Simulation summary

We ran MACE-MPA-0 (machine-learned potential) on tetragonal YHf2NbO8 [I-4] (remark: without LO-TO splitting) and found that its highest Γ-point phonon frequency is 778 cm^-1.
We ran r2SCAN meta-GGA on monoclinic Cu2HgSnSe3Te [Cm] ((010) in-plane biaxial strain of -0.5%) (remark: without LO-TO splitting) and found that its highest Γ-point phonon frequency is 222 cm^-1.
When MgTaCo2 [P4/mmm] is calculated with DFT (PBEsol) (remark: without LO-TO splitting), the highest Γ-point phonon frequency is 312 cm^-1.
When cubic V3W5 [Im-3m] is calculated with HSE06 hybrid DFT (remark: without LO-TO splitting), the highest Γ-point phonon frequency is 307 cm^-1.
We ran DFT (PBEsol) on monoclinic Cu2CdGeSe3Te [Cm] (remark: without LO-TO splitting) and found that its highest Γ-point phonon frequency is 251 cm^-1.
We ran DFT (PBEsol) on orthorhombic VW3N4 [Amm2] (remark: without LO-TO splitting) and found that its highest Γ-point phonon frequency is 635 cm^-1.
We ran DFT (PBEsol) on Zr6CdGa [Pm-3] (remark: without LO-TO splitting) and found that its highest Γ-point phonon frequency is 249 cm^-1.
We ran BLYP on cubic PdTl2Cl6 [Fm-3m] (remark: without LO-TO splitting) and found that its highest Γ-point phonon frequency is 304 cm^-1.
We ran r2SCAN meta-GGA on monoclinic SrAsH [P21/m] ((010) in-plane biaxial strain of -1.6%) (remark: without LO-TO splitting) and found that its highest Γ-point phonon frequency is 1993 cm^-1.
We ran r2SCAN meta-GGA on rhombohedral ZnSnSbBi [R3m] (remark: without LO-TO splitting) and found that its highest Γ-point phonon frequency is 181 cm^-1.
We ran PET-MAD-S 1.6 (machine-learned potential) on trigonal BaCaAg2As2 [P-3m1] ((11-20) in-plane biaxial strain of +2%) (remark: without LO-TO splitting) and found that its highest Γ-point phonon frequency is 189 cm^-1.
When rhombohedral Ta2V2C3 [R3m] is calculated with PET-MAD-S 1.6 (machine-learned potential) (remark: without LO-TO splitting), the highest Γ-point phonon frequency is 687 cm^-1.
When rhombohedral Al2PAs [R3m] is calculated with PET-OMat-S+D3(BJ) (machine-learned potential) (remark: without LO-TO splitting), the highest Γ-point phonon frequency is 425 cm^-1.
We ran r²SCAN+D3(BJ) on trigonal HfMoS3Te [P3m1] (under 2 GPa pressure) (remark: without LO-TO splitting) and found that its highest Γ-point phonon frequency is 443 cm^-1.
We ran rVV10 on 1T-PdS2 [P-3m1] (remark: without LO-TO splitting) and found that its highest Γ-point phonon frequency is 302 cm^-1. In experiments on PdS2 (Pbca), the highest zone-centre phonon is 482 cm⁻¹ (film, 10 nm, polarized Raman).
When trigonal MgCd7SSe7 [P3m1] ((0001) in-plane biaxial strain of -1.5%) is calculated with DFT (PBEsol) (remark: without LO-TO splitting), the highest Γ-point phonon frequency is 307 cm^-1.
When monoclinic K2Li2ZrSe4 [C2/m] is calculated with HSE06 hybrid DFT (remark: without LO-TO splitting), the highest Γ-point phonon frequency is 421 cm^-1.
When rhombohedral PbSnS2 [R-3m] is calculated with PET-OMat-S (machine-learned potential) (remark: without LO-TO splitting), the highest Γ-point phonon frequency is 224 cm^-1.
We ran HSE06 hybrid DFT on tetragonal Ti4NiAg [P4/mmm] (remark: without LO-TO splitting) and found that its highest Γ-point phonon frequency is 326 cm^-1.
When trigonal K2AgIrCl6 [P-3m1] is calculated with DFT (PBEsol) (remark: without LO-TO splitting), the highest Γ-point phonon frequency is 323 cm^-1.
When ZnSe [R3m] is calculated with r2SCAN meta-GGA (remark: without LO-TO splitting), the highest Γ-point phonon frequency is 237 cm^-1. In the lab, ZnSe (zincblende, F-43m) shows a highest zone-centre phonon of 207 cm⁻¹ (Raman scattering).
We ran DFT (PBEsol) on tetragonal Zr2CoAl8 [P4/mmm] (remark: without LO-TO splitting) and found that its highest Γ-point phonon frequency is 394 cm^-1.
We ran DFT-LDA on HgCl2 [P3m1] (remark: without LO-TO splitting) and found that its highest Γ-point phonon frequency is 223 cm^-1.
We ran r2SCAN meta-GGA on monoclinic CaZrTi2O7 [C2] (remark: without LO-TO splitting) and found that its highest Γ-point phonon frequency is 862 cm^-1.
We ran PET-OMAD-S (machine-learned potential) on SrNiF6 [R-3m] (at 12 GPa) (remark: without LO-TO splitting) and found that its highest Γ-point phonon frequency is 671 cm^-1.
When orthorhombic SnO2 [Ima2] is calculated with DFT (PBEsol) (remark: doubtful: it relaxed to a cell whose proportions differ from the given one's by over 8%; without LO-TO splitting), the highest Γ-point phonon frequency is 839 cm^-1. In the lab, SnO2 (rutile, P42/mnm) shows a highest zone-centre phonon of 777 cm⁻¹ (single crystal, B2g mode).
We ran r2SCAN meta-GGA on tetragonal ScW [P4/nmm] (constrained to the TiW lattice) (remark: without LO-TO splitting) and found that its highest Γ-point phonon frequency is 312 cm^-1.
When Hg2Mg4SeTe5 [P3m1] (+0.8% uniaxial strain along [11-20]) is calculated with DFT (PBEsol) (remark: without LO-TO splitting), the highest Γ-point phonon frequency is 292 cm^-1.
When Sn3Se2I2 [C2/m] is calculated with r²SCAN+rVV10 (remark: without LO-TO splitting), the highest Γ-point phonon frequency is 157 cm^-1.
We ran DFT (PBEsol) on hexagonal ScZr2Ge6 [P6/mmm] (remark: without LO-TO splitting) and found that its highest Γ-point phonon frequency is 246 cm^-1.
When orthorhombic LiO2Cl [Cmcm] (under 2 GPa pressure) is calculated with rev-vdW-DF2 (remark: doubtful: the differences between the cells may be largely numerical noise or rounding; without LO-TO splitting), the highest Γ-point phonon frequency is 758 cm^-1.
We ran HSE06 hybrid DFT on tetragonal ZrCo2BSi [I4mm] (remark: without LO-TO splitting) and found that its highest Γ-point phonon frequency is 532 cm^-1.